DFT results

orthorhombic CuFe2S3; HSE06+D3 (remark: D3 may have made this false); volume: 18.3 Å³ per atom; vs measured: volume = 18.68 Å³/atom (diffraction)